Crystal & Symmetry & observed & Theory & Calculated energy band gap [eV] \\
\hline
Li2Pd5H3 & I4/mmm, No. 139 & - & r2SCAN & 0.00 \\
Lu3BiS6 & C2/m, No. 12 & - & HSE06 & 2.54 \\
CuAlPo2 & I-42d, No. 122 & - & HSE06 & 0.64 \\
TaVO5 & Cmcm & - & GW (G0W0@r2SCAN) & 4.15 \\
Be2GeSiAs4 & C2, No. 5 & - & HSE06 with spin-orbit coupling & 1.42 \\
TaO2F & P6/mmm, No. 191 & TaO2F (Pm-3m): optical gap 4.1 eV (powder, diffuse reflectance) & HSE06 & 4.55 \\
Ga2SiO5 & Pnma, No. 62 & - & HSE06 & 5.44 \\
NaLi3Mg2Ge2Se8 & P1, No. 1 & - & HSEsol & 2.59 \\
monoclinic LaTaO4 & P21/c & - & HSE06 & 5.04 \\
Mg2Zn3TeS4 & R3m, No. 160 & - & QSGW & 2.47 \\
Sc3AlC3 & Pnma, No. 62 & - & HSE06 & 0.64 \\
hexagonal GaTe & P63/mmc & GaTe (P63/mmc): smallest direct gap 1.45 eV (film, optical transmission) & HSE06+D3 & 0.58 \\